Computed values

* BaSi2O2N2 [Pbcn]: r²SCAN mean atomic volume 13 Å3/atom [measured: volume = 13.27 Å³/atom (diffraction)]